Computed values

| compound | space group | case | method | remark | result | experimental value |
|---|---|---|---|---|---|---|
| BiCoLa4Sb | Amm2 | +3% strain along the [100] axis, no transverse cell relaxation | r²SCAN | - | average nearest-neighbour interatomic distance 2.930 Å; minimum first-shell distance around La 2.491 Å; longest La–neighbour distance in the first coordination sphere 2.933 Å | - |
| Mg3ZnV2O8 | R-3m | +2.4% uniaxial strain along [0001] | PBEsol+SOC | - | maximum local spin moment 0.970 Bohr magnetons; magnitude of the largest atomic orbital magnetic moment 0.024 Bohr magnetons | - |
| La2MgO5Pb | Immm | - | rSCAN | - | direction-averaged hole mass m_h (harmonic mean) 0.924 m0 | - |
| KOS2V2 | P4/mmm | +1.6% equibiaxial strain in (001) | LDA | - | magnetic moment per atom 0.00 Bohr magnetons per atom | - |
| InTi8 | I4/mmm | - | AM05 | - | density of states within about 0.2 eV of the Fermi energy 1.268 states/eV per atom | - |
| CuBiS2 | I-42d | - | HSE03 | - | cell volume per atom 24.8 Å³ per atom | CuBiS2 (Pnma): volume 21.81 Å³/atom (diffraction) |
| CoFe3Ni3Pd | Imm2 | - | SevenNet-l3i5 (machine-learned potential) | - | cell volume per atom 12.0 Å³ per atom | - |
| CaAl2As2 | P63/mmc | - | PET-OMat-S (machine-learned potential) | - | cell volume per atom 23.7 Å³ per atom | - |
| La2STe | R-3m | - | HSE06 | - | density of states within about 0.2 eV of the Fermi energy 0.237 states/eV per atom; average v_F 4.331 10⁵ m/s | - |
| Cd3MgS2Te2 | Pm | - | MACE-MPA-0 (machine-learned potential) | without LO-TO splitting | ω_max(Γ) 299 cm^-1 | - |
| TaVN | P4/nmm | - | MACE-MPA-0 (machine-learned potential) | without LO-TO splitting | ω_max(Γ) 478 cm^-1 | - |
| In3S4SbTe2 | Cm | -1.6% [001] uniaxial strain | r²SCAN | - | calculated minimum direct band gap 1.784 eV | - |